Computed values

SnSiO4 in Cmmm, neutral O interstitial, 24-atom cell | r2SCAN | maximum host-atom displacement 0.705 Å
full-Heusler MnNi₂Sn | r2SCAN | density of states within about 0.2 eV of the Fermi energy 0.508 states/eV per atom | mean carrier speed at the Fermi energy 5.749 10⁵ m/s | spin polarization near EF -24.15 % | maximum site-projected spin moment 3.790 μB
chalcopyrite MgSnAs₂ in I4̄2d, #122, (110) slab, 6.5 Å slab | r2SCAN | surface energy σ 0.69 J/m^2
BeGeP₂ in I4̄2d, #122, substitutional boron on the beryllium site, on 1 of 8 sublattice sites | revPBE (remark: doubtful) | total spin moment per cell 0.369 μB | maximum site-projected spin moment 0.027 μB
ordered Mg₀.₅Zn₀.₅Se in P3m1, #156, (112̄0) slab, 6.1 Å slab | HSE06 | IP 6.59 eV
CsCl-type CoAl | PBE (remark: doubtful) | density of states within about 0.4 eV of the Fermi energy 0.428 states/eV per atom
Tl2Ti2AsPSe10 in Cm, sheet, 1 layer | LDA | IP 5.91 eV
Bi₂Te₃ in R3̄m, #166 | LDA | modulus of rigidity (Hill average) 25.93 GPa | aggregate Young's modulus Y (VRH) 65.15 GPa | elastic modulus C11 85.49 GPa | elastic modulus C12 22.30 GPa | elastic modulus C13 33.15 GPa | elastic modulus C33 56.52 GPa [experimental value: shear modulus 18 GPa (polycrystal, 300 K, resonant ultrasound), Young's modulus 32 GPa, C11 68.47 GPa (single crystal, 300 K), C12 21.8 GPa (280 K, ultrasound), C13 27.04 GPa (single crystal, 300 K), C33 47.7 GPa (280 K, ultrasound)]
PbAs₂O₆ in P3̄1m, #162 | MACE-MPA-0 (machine-learned potential) | formation enthalpy -1.45 eV/atom
ZrSi₂ in Cmcm, #63, (110) slab, 3.6 Å slab | PBEsol | surface energy σ 2.12 J/m^2
ScBiSb₂Te₆, neutral missing tellurium atom (site 3 of 6) in a sheet, supercell of 20 atoms | PBEsol | thickness d from the bottommost to the topmost atom 7.293 Å | average displacement of first-nearest-neighbor atoms away from the defect site -0.064 Å | maximum host-atom displacement 0.692 Å
TiGeO₄ in Cmmm, #65, neutral missing titanium atom, supercell of 24 atoms | LAK | total spin moment per cell 3.969 μB | maximum site-projected spin moment 0.645 μB
Zr4AgCu in C2/m, (100) surface, 22.7 Å film | PBEsol | WF 3.87 eV
LiGaO₂ in I4₁/amd, #141, (001) slab, 10.7 Å slab | r2SCAN | conduction band minimum below the vacuum level 3.67 eV
C14 ZrAl2 in P63/mmc, (10-10) surface, 13.7 Å film | EAM (force field) | surface energy σ 1.16 J/m^2
CuTlSe₂ in I4̄2d, #122, (110) slab, 8.3 Å slab | PET-OMat-S (machine-learned potential) | surface energy σ 0.28 J/m^2